DFT results

Q: What does PBE give for cubic BiTiBaNaO6 (space group F-43m) (-1% uniaxial strain parallel to [001])?
A: The ρ_calc is 6.257 g/cm³, the average nearest-neighbor distance is 2.167 Å, the shortest O–X distance (X in the first shell) is 1.955 Å, the longest O–X distance (X = first-shell neighbor) is 2.113 Å and the mean transverse normal strain is 0.219 %.

Task: estimate the PBEsol result for trigonal MgCdZnTe3 (magnesium cadmium zinc telluride) (space group P3m1) ((0001)-plane biaxial strain: +0.5%).
Answer: hole eff. mass (directional harmonic avg.) 0.210 mₑ

Q: What does PBE give for Y2GeSiO7 (space group Cm) (+1.5% biaxial strain in the (010) plane)?
A: The cell parameter a is 7.086 Å, the b-axis length is 9.005 Å, the unit-cell parameter c is 4.967 Å, the ρ_calc is 4.187 g/cm³, the average nearest-neighbor distance is 1.801 Å and the shortest Ge–X distance (X in the first shell) is 1.759 Å.

Q: What does GFN1-xTB (tight binding) give for wurtzite InP?
A: The elastic constant C44 is 20.30 GPa.

Task: estimate the r2SCAN result for triclinic HgZnCd2Mg2Te6 (space group P1) (C2 ordered phase, 50% dissimilar pairs).
Answer: computed bandgap energy 1.36 eV

Q: What does PBE+D3(BJ) give for Al2TeSe (space group R3m)?
A: The elastic constant C13 is 10.77 GPa, the elastic constant C33 is 33.53 GPa, the elastic constant C44 is 9.15 GPa and the ν_VRH is 0.248.

Q: What does r2SCAN give for rhombohedral NiCO3 (space group R-3c) (+2% uniaxial strain parallel to [11-20])?
A: The mean transverse normal strain is -0.611 %.

Q: What does r2SCAN+SOC give for elpasolite Cs2LiYCl6 (space group Fm-3m) (at 1.5 GPa)?
A: The computed bandgap energy is 5.39 eV.
When Cs2LiYCl6 (Fm-3m) at ambient pressure is measured, the band gap is 7.5 eV (estimate from optical spectroscopy).

Task: estimate the PBE+D3(BJ) result for InGa3Se3S (space group P3m1) (+1% biaxial strain in the (0001) plane).
Answer: atomic volume 25.2 Å³ per atom

Q: What does rev-vdW-DF2 give for tetragonal NaLaZr2O6 (sodium lanthanum zirconium oxide) (space group I-42m)?
A: The CBM effective mass is 1.29 mₑ.

Q: What does PBE give for orthorhombic AlNbO4 (aluminum niobium oxide) (space group Imm2) ((001)-plane biaxial strain: +1%) (remark: doubtful)?
A: The hole eff. mass (directional harmonic avg.) is 1.708 mₑ.

Q: What does PBE give for orthorhombic HfTi2VS8 (hafnium titanium vanadium sulfide) (space group Pmmm)?
A: The longest Ti–X distance (X = first-shell neighbor) is 2.603 Å.

Q: What does PBEsol give for hexagonal ordered Sn1.5Ge1.5N4 (space group P-6) ((0001)-plane biaxial strain: -2%)?
A: The cell parameter a is 8.245 Å, the unit-cell parameter c is 3.261 Å, the ρ_calc is 5.935 g/cm³, the average nearest-neighbor distance is 1.888 Å, the shortest N–X distance (X in the first shell) is 1.823 Å and the longest N–X distance (X = first-shell neighbor) is 2.104 Å.

Q: What does PBEsol give for MgZnBi4O12 (space group Pm) (-0.8% biaxial strain in the (001) plane)?
A: The longest Bi–X distance (X = first-shell neighbor) is 2.165 Å and the lattice strain Δd/d0 of the (001) planes is 0.532 %.

Q: What does PBE give for cubic MgEu intermetallic (space group Pm-3m) (-2% uniaxial strain parallel to [001])?
A: The ρ_calc is 4.602 g/cm³, the average nearest-neighbor distance is 3.458 Å, the shortest Mg–X distance (X in the first shell) is 3.458 Å, the longest Mg–X distance (X = first-shell neighbor) is 3.458 Å and the mean transverse normal strain is 0.726 %.

Task: estimate the PBE+U result for orthorhombic GdBS3 (space group Pna21).
Answer: largest local magnetic moment (spin contribution) 6.870 μB

Task: estimate the PBEsol result for monoclinic AlGa5P6 (aluminum gallium phosphide) (space group Cm).
Answer: atomic volume 20.2 Å³ per atom

Q: What does PBE give for wurtzite InSb (space group P63mc) (+0.8% uniaxial strain parallel to [1-100])?
A: The energy relative to the unstrained structure is 0.215 meV per atom and the applied uniaxial stress (σ > 0 for tension) is 0.404 GPa.

Q: What does PBE give for tetragonal WCrN (tungsten chromium nitride) (space group P4/nmm) (-1% uniaxial strain parallel to [110])?
A: The atomic volume is 10.7 Å³ per atom.

Q: What does HSE06@PBE give for CdZn5O6 (space group Cm) (-4.5% biaxial strain in the (010) plane)?
A: The computed bandgap energy is 2.07 eV.

Task: estimate the PBEsol result for rhombohedral AlIn6P4As3 (space group R3m) (+1% uniaxial strain parallel to [0001]).
Answer: atomic volume 25.9 Å³ per atom

Q: What does PBE give for a sheet of ScGe2SbS5 (remark: doubtful)?
A: The VBM depth below vacuum is 6.42 eV.

Task: estimate the MS2 result for cubic CuCr2S4 (copper chromium sulfide) (space group Fd-3m) (starting from the Fd-3m phase) (remark: doubtful: it includes the strain energy of another functional's geometry).
Answer: E_f -0.77 eV atom⁻¹

Q: What does MACE-MPA-0 (machine-learned potential) give for orthorhombic Hf2ZrMoN4 (hafnium zirconium molybdenum nitride) (space group Pmm2)?
A: The E_f is -1.43 eV atom⁻¹.

Task: estimate the PBE result for PbGe (space group F-43m).
Answer: ρ_calc 6.946 g/cm³, average nearest-neighbor distance 2.790 Å, cell parameter a 6.444 Å and ⟨dNN⟩ (Pb site, 4-fold coordination) 2.790 Å

Q: What does r2SCAN give for In2Al2AsSb3 (space group Imm2)?
A: The density of states N(E) averaged over approximately EF ± 0.2 eV is 0.437 states/eV per atom.

Q: What does GW (G₀W₀@PBE) give for cubic AlLaO3 (space group Pm-3m) (-3% uniaxial strain parallel to [111])?
A: The computed bandgap energy is 4.75 eV.
Experimentally, unstrained AlLaO3 (R-3c) has a band gap of 5.6 eV (single crystal, optical measurement).

Q: What does PBE give for monoclinic TaVS5 (tantalum vanadium sulfide) (space group Pm) (at 10 GPa)?
A: The density of states N(E) averaged over approximately EF ± 0.2 eV is 0.538 states/eV per atom.

Task: estimate the r2SCAN result for hexagonal TaGe2 (tantalum germanide) (space group P6222) ((10-10)-plane biaxial strain: -4.5%).
Answer: density of states N(E) averaged over approximately EF ± 0.2 eV 0.309 states/eV per atom, energy relative to the unstrained structure 92.85 meV per atom and direction-averaged in-plane stress σip (positive for tension) -21.75 GPa

Q: What does PBE+D3(BJ) give for hexagonal CaPb2 intermetallic (space group P63/mmc)?
A: The density of states N(E) averaged over approximately EF ± 0.4 eV is 0.431 states/eV per atom.

Task: estimate the PBE result for δ-Ni2Al3 (space group P-3m1).
Answer: atomic volume 13.9 Å³ per atom

Task: estimate the PET-OMat-S (machine-learned potential) result for an atomically thin sheet of ordered WTe1.5S0.5 (in-plane strain: +3%, biaxial).
Answer: energy relative to the unstrained structure 21.04 meV per atom and mean in-plane 2D stress (positive = tensile) 3.092 N/m